First-principles data

At the LDA level, TiSc2SiC (space group P4/mmm) (remark: doubtful: it includes the strain energy of another functional's geometry) shows an E_f of -0.69 eV per atom.
According to r2SCAN, sodium triniobate (NaNb3O8) (space group C2/c) has a calculated E_gap of 3.38 eV.
At the HSE06 level, Sn2GeSiO8 (space group C2/m) shows a calculated E_gap of 3.46 eV.
At the HSE06 level, ordered Mg0.5Hg0.5Te (space group P-4m2) shows a calculated E_gap of 1.36 eV.
According to HSE06, Zn2BeHgS2Se2 (space group P2) ([001]–[010] shear strain: +1.5%) has an average nearest-neighbour interatomic distance of 2.286 Å, a shortest bond length from Hg to its first coordination sphere of 2.533 Å and a longest Hg bond length in the first coordination shell of 2.605 Å.
At the LDA level, Ga2Al2AsSb3 (space group P3m1) (-2% biaxial strain in the (11-20) plane) shows a V/N of 26.0 Å3/atom.
According to r2SCAN, BaGaAlSe4 (space group P4/nbm) has an electron effective mass of 0.34 m₀.
According to PBEsol, ScKPo2 (space group P63/mmc) has an electron effective mass of 0.60 m₀.
According to HSE06, TiYPO (space group P4/nmm) (lattice fixed to that of YRuPO) has a calculated E_gap of 0.00 eV.
According to PBEsol, FePdCu2 intermetallic (space group P4mm) (-2% [100] uniaxial strain) has a V/N of 12.2 Å3/atom.
According to HSE06, PtGe (space group P213) has a density of states N(E) averaged over approximately E_F ± 0.2 eV of 0.291 states/eV per atom.
When unstrained ZnGeAs2 (I-42d) is measured, the band gap is 1.15 eV. At the LC-ωPBE level, chalcopyrite ZnGeAs2 (space group I-42d) (+2.4% biaxial strain in the (110) plane) shows a calculated E_gap of 5.32 eV.
At the r²SCAN+D3(BJ) level, AsS2 (space group C2/m) shows a lowest zone-centre optic mode frequency (negative when imaginary) of -121.9 cm-1.
According to r2SCAN, CoAlSi (space group P21/m) has a density of states N(E) averaged over approximately E_F ± 0.2 eV of 0.450 states/eV per atom, a free-carrier plasma energy averaged over all directions of 4.308 eV and an orientationally averaged ρλ figure of merit of 12.60 10⁻¹⁶ Ω m².
At the HSE06 level, In5P3AsSb (space group Cm) (+0.75% biaxial strain in the (001) plane) shows a calculated minimum vertical band gap of 0.579 eV.
According to MS0, ε1-tricopper germanide (under biaxial strain of -1.5% in the (001) plane) has a density of states N(E) averaged over approximately E_F ± 0.2 eV of 0.275 states/eV per atom.
Measurements on Ti0.75Mo0.25 (alloy, bcc (β), Im-3m) find a Debye temperature of 320 K (calorimetric, low-temperature specific heat). At the PBEsol level, Ti3Mo intermetallic (space group Immm) shows a ν_H of 0.331, a polycrystalline longitudinal elastic wave velocity v_l of 5.795 km s⁻¹, a v_t (polycrystal) of 2.911 km s⁻¹ and a Debye temperature from elastic constants of 385.2 K.
According to HSE06, W5Mo4 intermetallic (space group I4/mmm) (-3% equibiaxial strain in (100), other strain components zero) has a calculated E_gap of 0.00 eV.
When NbO (Pm-3m) at ambient pressure is measured, the resistivity is 21 μΩ cm (295 K). According to PBEsol, niobium(II) oxide (NbO) (space group Pm-3m) (under an applied pressure of 2.5 GPa) has an intrinsic resistivity at 300 K of 14.1 μΩ-cm.
According to PBEsol, Nb2AuC (space group P63/mmc) has a V/N of 14.6 Å3/atom.
According to r2SCAN, the scandium lutetium aluminum oxide Sc2LuAlO6 (space group R-3) has an electron effective mass of 1.88 m₀.
According to r2SCAN, AlPdAu6 intermetallic (space group I4/mmm) has an E_f of -0.21 eV per atom.
At the WC level, HfTi3P2 (space group I4mm) shows a density of states N(E) averaged over approximately E_F ± 0.2 eV of 0.559 states/eV per atom.
According to r²SCAN+D3(BJ), the yttrium gallium nitride YGa3N4 (space group I-42m) (remark: without LO-TO splitting) has a highest phonon wavenumber at q = 0 (without LO–TO splitting) of 653 cm-1.
According to LDA, MnSr2O2Cl2 (space group I4/mmm) has a net magnetization of 0.62 Bohr magnetons per atom.
At the r²SCAN+rVV10 level, Ni4Co4AsP3 (space group I4mm) shows a CoNiP–CoNiAs mixing energy (P4/nmm endmembers as reference) of 8.414 meV/atom.
According to GAM, Ta2NbIr intermetallic (space group Ama2) has a density of states N(E) averaged over approximately E_F ± 0.2 eV of 0.510 states/eV per atom.
Experimentally, unstrained InN (P63mc) has a volume of 15.39 Å³/atom (diffraction). At the PBEsol+D3 level, rock-salt indium mononitride (-1.5% [110] uniaxial strain) shows a V/N of 12.2 Å3/atom.
At the PET-MAD-S 1.6 (machine-learned potential) level, hexagonal close-packed titanium (under biaxial strain of +2.4% in the (10-10) plane) shows an E(ε) − E(0) of 10.43 meV/atom and an average in-plane normal stress (+ tensile, − compressive) of 3.990 GPa.
At the r2SCAN level, YZrF6 (space group Fm-3m) shows a lowest zone-centre optic mode frequency (negative when imaginary) of 51.09 cm-1.
At the HISS level, CoIr7 intermetallic (space group Fm-3m) shows a density of states N(E) averaged over approximately E_F ± 0.2 eV of 0.443 states/eV per atom, a spin polarization near the Fermi level of -2.51 % and a maximum local spin moment of 2.479 Bohr magnetons.
At the HSE06 level, Al3In3P2Sb4 (space group P3m1) (under an applied pressure of 1.5 GPa) shows a V/N of 28.2 Å3/atom.